DFT results

Cd3Mg3S4Se2 (P3m1) | DFT (LDA) | average electron effective mass: 0.15 m0
YSc2InN4 (I-4m2), (100) surface, 11.6 Å film | DFT-HSE06 | calculated bandgap energy: 1.96 eV
MgF2, (100) film, about 9 Å thick, with Cl for the outermost F | DFT-PBEsol | electron affinity: 4.16 eV
tetragonal Li$_2$Zn$_2$AsP (P-4m2, no. 115) | RPBE | V/N: 17.4 Å3/atom
trigonal Ta$_2$NbC$_3$(10-10) surface (P-3m1, no. 164), thickness t = 8.2 Å | DFT-PBE | density of states N(E) averaged over approximately E$_F$ ± 0.2 eV: 0.362 states/eV per atom
orthorhombic AuCu$_2$Sn(001) surface (Cmcm, no. 63), thickness t = 6.6 Å | DFT-PBEsol | surface energy γ: 0.99 J m⁻²
tetragonal SiS$_2$(110) surface (I-42d, no. 122), thickness t = 9.5 Å | PBE+D3(BJ) | calculated bandgap energy: 2.36 eV
tetragonal ZnHgS$_2$ (P-4m2, no. 115) | DFT-PBEsol | E$_{mix}$ (ref. ZnS and HgS, both F-43m): 18.54 meV atom⁻¹
rhombohedral PbSiGe$_2$(11-20) surface (R3m, no. 160), thickness t = 4.2 Å | PET-OMAD-S (machine-learned potential) | surface energy γ: 0.66 J m⁻²
orthorhombic In$_2$AlAs$_2$Sb (Imm2, no. 44) | DFT-PBEsol (remark: doubtful) | modulus of rigidity (Hill average): 26.80 GPa | Young's modulus (Voigt–Reuss–Hill average): 68.89 GPa | Poisson's ratio (Voigt–Reuss–Hill average): 0.285 | Vickers hardness (empirical model): 4.046 GPa | longitudinal wave velocity of the polycrystalline aggregate: 4.166 km/s | v$_t$ (polycrystal): 2.283 km/s
Cu3PS4 (Pmn21), neutral H interstitial, 32-atom cell, from the pure elements | r²SCAN+rVV10 | formation energy E$_f$: 1.49 eV
monoclinic Ta$_2$PdS$_6$ (C2/m, no. 12) | PBE+D3(BJ) | a-axis length: 11.57 Å | unit cell dimension b: 3.249 Å | length of lattice vector c: 9.846 Å | crystal density: 6.527 g cm⁻³ | mean nearest-neighbour (NN) spacing: 2.404 Å | angle β between the conventional lattice vectors a and c: 114.7 °; vs measured: a = 11.787, b = 3.272, c = 9.971 Å (diffraction, on the paper's own axes)
rhombohedral Cd$_5$STe$_4$(11-20) surface (R3m, no. 160), thickness t = 4.5 Å | DFT (LDA) | mean nearest-neighbour (NN) spacing: 2.630 Å | slab thickness d between the centres of the outermost atoms: 2.919 Å | shortest interatomic distance d$_{min}$: 2.426 Å
trigonal WMoS$_3$Se (P3m1, no. 156), neutral S vacancy defect (site 6 of 6), supercell size: 36 atoms | PBE+D3(BJ) | mean outward relaxation of the nearest neighbours around the defect: -0.034 Å | maximum host-atom displacement: 0.034 Å
orthorhombic Cu$_2$InAlO$_4$ (Pnnm, no. 58), neutral In vacancy defect, supercell size: 32 atoms | DFT-r2SCAN | calculated max. energy gap near E$_F$: 0.879 eV | calculated energy of the lowest unoccupied state relative to the highest occupied state: 0.000 eV
cubic Al$_4$As$_3$P (P-43m, no. 215) | DFT-PBEsol | harmonic average of the effective mass of holes over crystal directions: 0.257 m0 | modulus of rigidity (Hill average): 40.97 GPa | Young's modulus (Voigt–Reuss–Hill average): 104.2 GPa | highest zone-center phonon frequency of the computed cell: 394.9 cm^-1 | E$_{mix}$ (ref. AlAs and AlP, both F-43m): 5.049 meV atom⁻¹ | Poisson's ratio (Voigt–Reuss–Hill average): 0.271
zinc-blende SnC (F-43m) | HSE06@PBE | calculated bandgap energy: 1.37 eV
orthorhombic Si$_3$Ge$_2$C$_3$ (Fmm2, no. 42) | WC | modulus of rigidity (Hill average): 116.5 GPa | Young's modulus (Voigt–Reuss–Hill average): 280.8 GPa
rhombohedral Bi$_2$SSe$_2$ (R-3m, no. 166), sheet, N = 2 layers | r²SCAN+rVV10 | calculated min. direct gap: 0.749 eV
monoclinic HfTeS$_2$ (P2$_1$/m, no. 11), sheet, N = 2 layers | DFT (LDA) | density of states N(E) averaged over approximately E$_F$ ± 0.2 eV: 0.143 states/eV per atom
trigonal BaCd$_2$CSe (P3m1, no. 156), neutral Cd vacancy defect (3-fold site), -1% biaxial strain in the (0001) plane of the ordered structure, 30-atom supercell | WC (remark: doubtful: the moment doesn't fit the electron count, so bands are partly filled on this k-mesh) | calculated energy of the lowest unoccupied state relative to the highest occupied state: 0.000 eV
monoclinic TlAlBr$_4$ (C2/m, no. 12), sheet, 1-layer slab | DFT (LDA) | electron affinity: 4.02 eV
cubic NbC(001) surface, thickness t = 6.7 Å | DFT-r2SCAN | density of states N(E) averaged over approximately E$_F$ ± 0.2 eV: 0.356 states/eV per atom
hexagonal WS$_2$ (P6$_3$/mmc, no. 194), sheet, N = 2 layers | HSEsol | ionization potential (IP): 5.71 eV; vs measured: WS2 (R3m): ionisation energy = 5.74 eV (film, 1 layer)
zinc-blende AlAs(110) surface (F-43m, no. 216), thickness t = 10.1 Å | vdW-DF-C09 | ionization potential (IP): 5.29 eV; vs measured: AlAs (F-43m): ionisation energy = 6 eV
AuHO2 (Pmn21), sheet, 3 layers | rVV10 | thickness excluding van der Waals radii: 7.947 Å | mean interlayer distance: 3.369 Å
trigonal WMoSe$_2$Te$_2$ (P3m1, no. 156), neutral Mo vacancy defect, supercell size: 24 atoms | DFT-PBE | calculated energy of the lowest unoccupied state relative to the highest occupied state: 0.000 eV
trigonal MgZnTe$_2$(11-20) surface (P3m1, no. 156), thickness t = 4.4 Å | HSE06@PBE | electron affinity: 2.72 eV
rhombohedral Hf$_3$S$_5$Se (R3, no. 146), sheet, N = 3 layers | r²SCAN+D3(BJ) | harmonic average of the effective mass of holes over crystal directions: 0.273 m0
orthorhombic SnSiO$_4$(010) surface (Cmmm, no. 65), thickness t = 16.1 Å | LAK | calculated bandgap energy: 2.34 eV
orthorhombic TaNbCN(100) surface (Pmm2, no. 25), thickness t = 7.8 Å | PET-OMat-S (machine-learned potential) | surface energy γ: 2.40 J m⁻²
beta-NaS, neutral S vacancy defect, supercell size: 32 atoms, chemical potential limit: Na-rich | PET-OMat-S (machine-learned potential) | formation energy E$_f$: -0.98 eV